## KLaTi2O6 (space group I-42m), (100) surface, 8.2 Å film
r2SCAN results
calculated direct gap Eg,dir: 2.704 eV

## 8H-SiC, Al_Si defect (site 1 of 4), 4.17% Al
PBEsol results
lattice parameter a: 3.088 Å
lattice constant c: 20.20 Å
average nearest-neighbor distance at the 4-coordinate dopant site: 1.987 Å
relative change in mean atomic volume: 0.697 %

## VTaO₅ (space group Pnma)
PBEsol results
lattice parameter a: 11.91 Å
unit cell dimension b: 5.557 Å
lattice constant c: 6.987 Å
measured: a = 11.86, b = 5.516, c = 6.928 Å (diffraction, on the paper's own axes)

## ordered Hf₀.₇₅Zr₀.₂₅O₂ (space group P-42m), neutral Zr_Hf defect (site 2 of 2), 24-atom cell, from the pure elements
PBE results
remark: doubtful: it includes the strain energy of another functional's geometry
formation enthalpy: 0.3 eV

## InGaSe2 (space group R3m), sheet, 3 layers
HSE06@PBE results
remark: doubtful
conduction band minimum below the vacuum level: 4.6 eV

## wolframite TaInO₄ (space group P2/c), (001) surface plane, 7.8 Å film
r2SCAN results
surface formation energy: 1.6 J m-2

## ordered Mg₀.₅Cd₀.₅ZrNi₂In (space group Amm2)
PET-OMat-S (machine-learned potential) results
V/N: 17 Å^3/atom

## orthorhombic PtSi (space group Pnma)
SCAN results
average DOS within approximately ±0.4 eV of the Fermi level: 0.235 states/eV per atom

## HfO₂ (space group P4₂/nmc), (100) surface plane, 7.1 Å film
PBEsol results
ionisation energy: 5.8 eV

## GeSb₂SeTe₃, 2D sheet
WC results
calculated largest spacing between adjacent energy levels near the Fermi level: 0.218 eV
calculated energy separation between the highest filled and lowest empty states: 0.218 eV

## ordered Mg₀.₂₅Zn₀.₇₅SiO₃ (space group C2)
PBEsol results
compression modulus: 92 GPa

## BSb, film, in (110) orientation,, about 8 Å thick, with P for the outermost Sb
PBE results
conduction band minimum below the vacuum level: 4.7 eV

## HfTiH4 (space group R-3m), V substituting for Ti, 1 in 4
r2SCAN+rVV10 results
average DOS within approximately ±0.4 eV of the Fermi level: 0.411 states/eV per atom

## Mg₃Hg₃SeS₅ (space group P31m)
r2SCAN results
remark: doubtful: it includes the strain energy of another functional's geometry
ΔHf: -0.9 eV/atom

## Mg₃SSeTe (space group P3m1), (11-20) surface plane, 8.6 Å film
LDA results
ionisation energy: 5.9 eV

## monoclinic NbAlO₄, (100) surface plane, 5.8 Å film
HSE06 results
ionisation energy: 8.7 eV

## Nb₂CN (space group Imm2), S_N defect, 12.5% S
PBE results
lattice parameter a: 3.031 Å
unit cell dimension b: 5.796 Å
lattice constant c: 5.249 Å
average nearest-neighbor distance at the 6-coordinate dopant site: 2.387 Å
relative change in mean atomic volume: 2.632 %

## TaNbFe4Al2 (space group R-3m), (11-20) surface, 4.2 Å film
PBE results
remark: doubtful
surface formation energy: 2.6 J m-2

## FeCo2 (space group P-6m2), (11-20) surface, 7.3 Å film
r2SCAN results
net spin moment: 2.2 μ_B/atom

## 1T-HfSe2 (space group P-3m1)
PBE+D3(BJ) results
G_VRH: 26.90 GPa
Hill-averaged Young's modulus: 64.71 GPa
elastic modulus C11: 119.2 GPa
elastic modulus C12: 23.01 GPa
elastic modulus C13: 8.66 GPa
elastic modulus C33: 45.99 GPa

## InYTeSe (space group R3m), (11-20) surface plane, 6.3 Å film
PBEsol results
conduction band minimum below the vacuum level: 3.3 eV

## ordered W₀.₅Mo₀.₅S₁.₅Se₀.₅ (space group Cm)
LDA results
hole effective mass mh* harmonically averaged over directions: 0.742 m₀

## ordered Ta₀.₅Nb₀.₅C (space group C2/m), Mo_Nb defect, 25% Mo
r2SCAN results
average DOS within approximately ±0.4 eV of the Fermi level: 0.287 states/eV per atom

## wurtzite InN, Ga_In defect, 1 in 18
MACE-MPA-0 (machine-learned potential) results
energy of substitution: -0.9 eV